First-principles data

We ran LDA on Fe3Pt2Ni3 (P4mm) and found that its largest atomic spin magnetic moment is 2.732 Bohr magnetons.

When TiSiO4 (F-43m) is calculated with SevenNet-l3i5+D3(BJ) (machine-learned potential), the arithmetic mean of the Voigt and Reuss shear moduli is 23.50 GPa, the VRH-averaged elastic modulus E is 65.68 GPa, the elastic stiffness c11 is 126.9 GPa, the elastic stiffness c12 is 96.33 GPa, the elastic stiffness c44 is 31.38 GPa and the Voigt-Reuss-Hill Poisson ratio ν_VRH is 0.397.

When Ni4FeRu3 (R-3m) (at 5 GPa) is calculated with GGA-PBE, the total magnetic moment per atom is 0.51 μB per atom.

We ran GGA-PBE on BaTiO3 (Amm2) (at 3 GPa) and found that its unit cell dimension a is 3.978 Å, its b is 5.733 Å, its cell parameter along the c axis is 5.764 Å, its mass density is 5.891 g/cm³, its mean nearest-neighbour (NN) spacing is 2.074 Å and its min. O–1NN distance is 1.863 Å. When BaTiO3 (Amm2) is measured, a = 3.99, b = 5.669, c = 5.682 Å (diffraction, on the paper's own axes). When BaTiO3 (P4mm) at ambient pressure is measured, the density is 5.9 g/cm³ (single crystal, given as specific gravity).

When Al5P4As (R3m) is calculated with GGA-PBEsol, the directionally averaged hole effective mass (harmonic mean) is 0.360 m_e.

We ran r²SCAN on NbTi3O8 (Pmm2) (+2.4% biaxial strain parallel to (010), zero out-of-plane strain) and found that its mean nearest-neighbour (NN) spacing is 1.891 Å, its min. Ti–1NN distance is 1.813 Å and its longest Ti–neighbour distance in the first coordination sphere is 2.063 Å.

When GaAl2F9 (P4/mmm) is calculated with GGA-PBEsol, the incompressibility is 133 GPa.

When ZnSiN2 (P2_1/c) (at 5 GPa) is calculated with LDA, the enthalpy relative to the R3m phase is -186.2 meV atom⁻¹.

When Mg3Hf2O7 (Cmc2_1) (biaxially strained by +1.5% in the (001) plane) is calculated with LAK, the calculated band gap is 5.19 eV.

When TiC (P6_3/mmc) is calculated with revPBE, the DOS within ~0.2 eV of EF is 0.126 states/eV per atom.

When IrPt3Si4 (Pm) (-2.4% biaxial strain in the (010) plane) is calculated with r²SCAN, the mean atomic volume is 14.5 Å3/atom.

We ran GGA-PBEsol on ordered HgSe0.8Te0.2 (I-4m2) (uniaxial [001] strain of +1%) and found that its mean atomic volume is 30.0 Å3/atom.

We ran GGA-PBE on CdMnTe2 (Cmmm) (biaxially strained by -1% in the (100) plane) and found that its longest Mn–neighbour distance in the first coordination sphere is 2.968 Å and its lattice strain Δd/d0 of the (100) planes is 0.786 %.

When TaNbO5 (P2_1/m) (applied [010]–[100] shear of +1.12%) is calculated with GGA-PBEsol, the directionally averaged hole effective mass (harmonic mean) is 2.308 m_e.

We ran PBE+D3 on argutite (GeO2) (at 15 GPa) and found that its mean atomic volume is 9.3 Å3/atom. Experimentally, GeO2 (P42/mnm) at ambient pressure has a volume of 9.23 Å³/atom (diffraction).

When Sb2O5 (P2_1/c) is calculated with r²SCAN, the unit cell dimension a is 9.794 Å, the b is 4.848 Å, the cell parameter along the c axis is 7.208 Å, the mass density is 6.706 g/cm³, the mean nearest-neighbour (NN) spacing is 1.939 Å and the cell angle beta (conventional cell) is 110.5 °. As measured, Sb2O5 (C2/c) has a density of 6.7 g/cm³.

We ran LDA on GaAlN2 (P3m1) (+1.5% biaxial strain in the (10-10) plane, other dimensions held) and found that its calculated band gap is 2.60 eV.

When MgPbO3 (R-3) (at 5 GPa) is calculated with r²SCAN, the enthalpy relative to the R3c phase is 24.73 meV atom⁻¹.

We ran GGA-PBEsol on ordered Sn0.5Si0.5O2 (C2) (at 4 GPa) and found that its calculated band gap is 2.83 eV.

When diamond cubic Sn is calculated with GGA-PBE (remark: without LO-TO splitting), the highest Γ-point phonon frequency is 173 1/cm. Measurements on Sn (diamond cubic (alpha-Sn), Fd-3m) find a highest zone-centre phonon of 198 cm⁻¹ (film, 300 K, Raman spectroscopy).

When ordered Sn0.25Ge0.75O2 (P2) (uniaxial [001] strain of -2%) is calculated with GGA-PBEsol, the lowest ω_opt(Γ) (< 0 if imaginary) is 161.3 1/cm, the mean clamped-ion dielectric constant is 4.591 and the long-wavelength refractive index n∞ averaged over polarisation directions is 2.143.

When Co3Pt2Ni3 (P-4m2) is calculated with SevenNet-l3i5 (machine-learned potential), the lowest ω_opt(Γ) (< 0 if imaginary) is 91.62 1/cm.

When ordered Si0.5Sn0.5 (I-4m2) (at 4 GPa) is calculated with GGA-PBEsol, the DOS within ~0.2 eV of EF is 0.386 states/eV per atom and the ⟨vF⟩ is 12.70 10⁵ m/s.

When Hg4ZnSe5 (R3m) (-1% biaxial strain in the (0001) plane) is calculated with GGA-PBEsol, the unit cell dimension a is 4.226 Å, the cell parameter along the c axis is 53.01 Å, the mass density is 7.671 g/cm³, the mean nearest-neighbour (NN) spacing is 2.584 Å, the min. Zn–1NN distance is 2.439 Å and the longest Zn–neighbour distance in the first coordination sphere is 2.532 Å.

When PdCuIn4 (I422) is calculated with MACE-MPA-0 (machine-learned potential), the arithmetic mean of the Voigt and Reuss shear moduli is 21.19 GPa, the VRH-averaged elastic modulus E is 57.53 GPa, the elastic stiffness c11 is 101.5 GPa, the elastic stiffness c12 is 58.37 GPa, the elastic stiffness c13 is 49.07 GPa and the elastic stiffness c33 is 92.42 GPa.

We ran GGA-PBEsol on FeMn2Pt (Pmmm) (on the lattice of FePd2Pt) and found that its ⟨vF⟩ is 2.238 10⁵ m/s, its degree of spin polarisation around EF is -13.17 % and its largest atomic spin magnetic moment is 3.351 Bohr magnetons.

When Al3NO3 (R-3m) is calculated with PBEsol+U, the calculated band gap is 4.09 eV.

We ran r²SCAN on NiClI (R3m) (at 1 GPa) and found that its largest atomic spin magnetic moment is 1.482 Bohr magnetons.

When a 2D form of GeSb2Se4 is calculated with LDA (remark: doubtful), the electron affinity χ is 4.95 eV.

We ran LDA on MoIrSi (F-43m) and found that its ΔHf is -0.28 eV per atom.

When GeHfO4 (Cmmm) is calculated with GGA-PBE (remark: without LO-TO splitting), the highest Γ-point phonon frequency is 783 1/cm.

When Ru2NiCo (R-3m) is calculated with PET-OMat-S (machine-learned potential), the elastic stiffness c44 is 118.4 GPa, the Voigt-Reuss-Hill Poisson ratio ν_VRH is 0.262, the polycrystalline P-wave velocity is 6.066 km/s, the speed of sound (shear waves, polycrystal) is 3.445 km/s and the θD from elastic constants is 492.1 K.